| Crystal | Space group | Case | measured | Functional | Result |
|---|---|---|---|---|---|
| orthorhombic La2HSe2Cl | #72 | - | - | PBE | computed Eg^dir 1.46 eV |
| tetragonal sodium lutetium fluoride | #123 | - | - | r2SCAN | cell volume per atom 12.6 Å³/atom |
| Sm3InN | Pm-3m | - | - | r2SCAN | formation enthalpy -1.10 eV/atom |
| tetragonal OsInGa2 | #136 | - | - | PBE | cell volume per atom 19.7 Å³/atom |
| monoclinic Rb2AuSn | #15 | non-spin-polarized | - | r2SCAN | crystal density 5.03 g/cm³; cohesive energy (E_coh) 2.31 eV/atom; total DOS at the Fermi energy 0.206 per eV per atom |
| Li2CaBeF6 | F222 | - | - | r²SCAN0 | formation enthalpy -3.56 eV/atom |
| orthorhombic Ni3Sb | #59 | - | formation enthalpy -75.3 kJ/mol (δ) | the RPA on formation and cohesion (on PBEsol's orbitals) | RPA energy of formation ΔEf -0.16 eV/atom |
| orthorhombic Cs2Mg3S4 | #21 | - | - | HSE06 | cell volume per atom 28.3 Å³/atom |
| monoclinic BaFeO3 | #12 | - | BaFeO3 (R3m): volume 13.08 Å³/atom (293 K, diffraction) | r²SCAN+U | cell volume per atom 13.4 Å³/atom |
| orthorhombic copper(II) pyrovanadate | #43 | - | - | r²SCAN+U | maximum altermagnetic splitting ΔE_max 0.11 eV; average altermagnetic (AM) splitting of opposite-spin bands 0.015 eV; stabilization energy of the best altermagnetic state over the best non-altermagnetic state 2.2 meV per magnetic atom |
| tetragonal Cs2MnF5 | #123 | element: Mn | - | r²SCAN+U+V | average linear-response Hubbard U (r2SCAN) 4.85 eV; average metal–ligand intersite Hubbard V from linear response (r2SCAN) 1.62 eV |
| tetragonal ZnIr2Te2Se2 | #109 | - | - | HSE06 | computed energy band gap 1.40 eV |